Within optB88-vdW, PdMoO4 (palladium molybdenum oxide) (No. 13) (remark: doubtful: it includes the strain energy of another functional's geometry) is found to have a formation energy of -1.6 eV per atom.

Within DFT (PBEsol), AgGaTe2 (silver gallium telluride) (No. 216) is found to have an energy relative to the P-4m2 order of 64.96 meV/atom.

Within DFT (r2SCAN), LaHgPb intermetallic (No. 186) is found to have a volume of 29 Å³ per atom.

bilayer nickelate La3Ni2O6 was studied in DFT (PBEsol), where its volume equals 13 Å³ per atom. In the lab, La3Ni2O6 (I4/mmm) shows a volume of 13.83 Å³/atom (298 K, diffraction).

Within DFT (r2SCAN), Bi5SiS5 (No. 12) is found to have a lattice constant a of 13.11 Å, a lattice constant b of 5.803 Å, a lattice constant c of 8.119 Å, a density of 6.969 g/cm³, a mean distance to the nearest neighbour of 2.796 Å and a β of the conventional cell of 107.9 °.

thiourea (CH4N2S) phase VI (pressurized to 1.5 GPa) was studied in r²SCAN+D3(BJ), where its mean electron effective mass equals 1.68 electron masses.

Zr3InN (Pm-3m) (-1% uniaxial strain along [001]) was studied in DFT (PBEsol) (remark: doubtful), where its energy relative to the unstrained cell equals -0.373 meV/atom.

Within evGW0@r²SCAN, Ge4SeTe3 (No. 6) (uniaxial strain ε = +1.6% along [100]) is found to have a theoretical band gap of 0.2 eV.

Sn2GeTeSe3 (No. 1) was studied in PET-OMat-S (machine-learned potential), where its volume equals 28 Å³ per atom.

PbCd2SSe2 (No. 44) was studied in BEEF-vdW, where its theoretical band gap equals 1.1 eV.

Within DFT (PBEsol), Ni5RuAl6 intermetallic (No. 65) is found to have a formation energy of -0.7 eV per atom.

In2GaBSb4 (I-42m) was studied in DFT (PBEsol), where its volume equals 28 Å³ per atom.

Within rev-vdW-DF2, rhombohedral S (No. 148) (biaxially strained by -1.5% in the (11-20) plane) is found to have a median energy of the optical transitions of 4.684 eV, an energy relative to the unstrained cell of 1.175 meV/atom and a mean in-plane stress, positive in tension of -0.495 GPa.

Within WC, Tl2ZnF4 (thallium zinc fluoride) (No. 139) is found to have a mean electron effective mass of 0.48 electron masses.

PSF3 (Pmn21) (at 6 GPa) was studied in rev-vdW-DF2, where its hole mass (harmonic mean over directions) equals 1.458 m_e.

Within GFN1-xTB (tight binding), MoCo2NiSi5 (molybdenum cobalt nickel silicide) (No. 8) (uniaxial strain ε = -0.5% along [001]) is found to have a volume of 15 Å³ per atom.